DFT results

BaSbAsO6 [P312], at p = 8 GPa / DFT (LDA) / calculated band gap: 3.58 eV
PtAu5 [C2/m], at p = 12 GPa / HSE12 / calculated band gap: 0.00 eV
BaTi2Ir2 [I4/mmm] / DFT-HSE06 / calculated band gap: 0.00 eV
LiZrRhSn [F-43m], (001) in-plane biaxial strain of -2.25%, no out-of-plane cell relaxation / DFT-HSE06 / calculated band gap: 1.88 eV
ordered GaP0.25As0.25Sb0.5 [P-4m2] / HISS+SOC / calculated band gap: 0.89 eV
NiGaF6 [R-3] / SCAN+rVV10 (remark: doubtful: a missing or small moment may come from starting with too little spin, or none) / calculated band gap: 0.00 eV
In7As2Bi5 [R3m] / DFT-r2SCAN / calculated band gap: 0.00 eV
AgY2AsTe2 [I-4m2], at the lattice parameters of AgIn2AsTe2 / DFT-HSE06 / calculated band gap: 1.06 eV
ordered AlP0.5As0.5 [Pmc2_1], at p = 6 GPa / DD-RSH-CAM / calculated band gap: 2.41 eV
Au2AgZn [P4/mmm], at p = 3 GPa / DFT-HSE06 / calculated band gap: 0.00 eV
Ca3AlN3 [P4/mmm], +2% uniaxial strain parallel to [001] / SG4 / calculated band gap: 0.00 eV
ScBiSbInO6 [R3], at 8 GPa / DFT (LDA) / calculated band gap: 2.49 eV
AuInSn [Ima2] / DFT-HSE06 / calculated band gap: 0.00 eV
ordered HfSnTe1.5S2.5 [P1] / rev-vdW-DF2 / calculated band gap: 0.00 eV
Ti3C2N [P-3m1] / HSEsol+SOC / calculated band gap: 0.00 eV
Ru4Zn2AlGe [P4/mmm] / DFT-r2SCAN / calculated band gap: 0.00 eV
hexagonal CdSe, +1% isotropic strain within the (10-10) plane / HSEsol / calculated band gap: 1.40 eV [lab value: unstrained CdSe (P63mc): band gap 1.7 eV (300 K)]
4H-SnS2 [P63mc], -1.2% uniaxial strain along [11-20] / HSEsol / calculated band gap: 1.99 eV [lab value: unstrained SnS2 (4-layer polytype, P63mc): band gap 2.22 eV (optical absorption)]
LaScO3 [R3c] / DFT-HSE06 / calculated band gap: 5.89 eV [lab value: LaScO3 (Pnma): band gap 6.0 eV (onset of optical conductivity)]
ScPtAl [P-62m] / DFT-HSE06 / calculated band gap: 0.00 eV
PdAuIn2 [P4/mmm] / MS2 / calculated band gap: 0.00 eV
Ta3N5 [Cmcm], +0.75% biaxial strain in the (010) plane / DFT-r2SCAN / calculated band gap: 1.51 eV
KYSe2 [R3m] / DFT-HSE06 / calculated band gap: 2.93 eV
Zr3TaC [Pm-3m], at the lattice parameters of Ti3TaC / DFT-HSE06 / calculated band gap: 0.00 eV
ordered Mg0.4Cd0.6S0.2Te0.8 [R3m] / GW (G₀W₀@r2SCAN) / calculated band gap: 1.98 eV
Ba2NF [R-3m] / DFT-HSE06 / calculated band gap: 1.91 eV
Ag2B2S3Se [C2] / DFT (LDA) / calculated band gap: 1.61 eV
Hf2ZrSe2Te4 [P3m1], +0.8% uniaxial strain parallel to [11-20] / DFT (LDA) / calculated band gap: 0.00 eV
TeS2 [R-3m], -2% isotropic strain within the (0001) plane / HSE06+D3 / calculated band gap: 1.00 eV
BaZrF6 [Cmme] / DFT-PBEsol / calculated band gap: 6.58 eV
TlSbTeO6 [P312] / DFT-r2SCAN / calculated band gap: 2.28 eV
Sn3Se4Te2 [P-3m1], -1.6% uniaxial strain parallel to [11-20] / rVV10 / calculated band gap: 0.00 eV